Crystal, Symmetry, measured, Method, E_form [eV atom⁻¹]
RaMnS3, P63/mmc, -, r²SCAN, -1.46
FeSi, C2/m, "FeSi (P213): formation enthalpy = -78.5 kJ/mol, or -0.407 eV per atom (at 298 K, by metal solution calorimetry)", r²SCAN, -0.19
Rb3PbCl5, Pnma, -, r²SCAN+rVV10, -2.03
KNaNbOF5, P4/nmm, -, r²SCAN, -3.24
CsPbGaSe3, Cmcm, -, r²SCAN+rVV10, -0.94
La2CoGeN, P21/m, -, r²SCAN, -0.90
Mg5Rh4Pd, P4/mmm, -, r²SCAN, -0.53
Y5Ag2Ga2, Cmce, -, r²SCAN, -0.46
Y3Au2Ga4, C2/m, -, r²SCAN, -0.85
YInGa2S6, C2/c, -, r²SCAN, -1.16
CsCoRuCl6, C2, -, r²SCAN+U+rVV10, -1.18
Sc3SnCN, P-3m1, -, r²SCAN, -1.17